Computed values

CoCuAl in P3m1, #156
functional: DFT (PBEsol)
elastic stiffness constant C12: 115.8 GPa
elastic stiffness constant C13: 86.36 GPa
elastic stiffness constant C33: 288.7 GPa
elastic stiffness constant C44: 58.01 GPa
maximum atom-resolved spin moment: 0.878 μB
direction-averaged ω_p: 4.850 eV

Heusler Co₂MnGa in Fm3̄m, #225
functional: r2SCAN meta-GGA
elastic stiffness constant C12: 151.5 GPa
elastic stiffness constant C44: 157.6 GPa
maximum atom-resolved spin moment: 2.949 μB
polycrystalline Poisson's ratio ν (Hill average): 0.270
polycrystalline longitudinal sound velocity: 6.046 km/s
shear sound speed (polycrystalline): 3.395 km/s
experimental value: ordered moment 3 μB (L21, for Mn)

fcc Ni
functional: DFT-LDA
elastic stiffness constant C12: 207.0 GPa
elastic stiffness constant C44: 154.4 GPa
maximum atom-resolved spin moment: 0.559 μB
polycrystalline Poisson's ratio ν (Hill average): 0.308
polycrystalline longitudinal sound velocity: 6.422 km/s
shear sound speed (polycrystalline): 3.381 km/s
experimental value: C12 151 GPa, C44 118 GPa (fcc, single crystal, 298 K), ordered moment 0.6 μB (fcc, for Ni, 0 K, neutron diffraction), Poisson's ratio 0.31 (fcc), longitudinal speed of sound 6040 m/s (298 K), transverse speed of sound 3 km/s (approximate)

face-centered cubic Co
functional: DFT (PBE)
elastic stiffness constant C12: 166.4 GPa
elastic stiffness constant C44: 142.9 GPa
maximum atom-resolved spin moment: 1.745 μB
polycrystalline Poisson's ratio ν (Hill average): 0.289
polycrystalline longitudinal sound velocity: 6.201 km/s
shear sound speed (polycrystalline): 3.377 km/s
experimental value: C12 160 GPa (298 K), C44 92 GPa (298 K), Poisson's ratio 0.337 (β (fcc), 298 K); Co (P63/mmc): longitudinal speed of sound 5.73 km/s (polycrystal); Co (cubic close-packed (fcc), nanocrystalline, Fm-3m): ordered moment 1.8 μB (film, 21.6 nm, for Co, 300 K, SQUID magnetometry); Co (hcp, P63/mmc): transverse speed of sound 3037 m/s (polycrystal)

FePt2Ni in P4/mmm
functional: DFT-LDA
remark: not the ground state
elastic stiffness constant C12: 215.9 GPa
elastic stiffness constant C13: 210.8 GPa
elastic stiffness constant C33: 341.3 GPa
elastic stiffness constant C44: 135.0 GPa
maximum atom-resolved spin moment: 2.918 μB
polycrystalline Poisson's ratio ν (Hill average): 0.317

L10 NiFe in P4/mmm, #123
functional: DFT (PBEsol)
elastic stiffness constant C12: 47.84 GPa
elastic stiffness constant C13: 164.4 GPa
elastic stiffness constant C33: 340.2 GPa
elastic stiffness constant C44: 145.9 GPa
maximum atom-resolved spin moment: 2.570 μB
polycrystalline Poisson's ratio ν (Hill average): 0.282
experimental value: NiFe (alloy, Fm-3m): ordered moment 2.6 μB (for Fe, neutron diffuse scattering)

TiCo in Pm3̄m, #221
functional: DFT (PBE)
remark: not the ground state
elastic stiffness constant C12: 118.2 GPa
elastic stiffness constant C44: 68.38 GPa
maximum atom-resolved spin moment: 0.986 μB
polycrystalline Poisson's ratio ν (Hill average): 0.316
polycrystalline longitudinal sound velocity: 6.221 km/s
shear sound speed (polycrystalline): 3.226 km/s
experimental value: C12 129 GPa (rectangular parallelepiped resonance), C44 68 GPa (rectangular parallelepiped resonance)

c-HfO₂
functional: DFT (PBE)
remark: doubtful
elastic stiffness constant C12: 96.22 GPa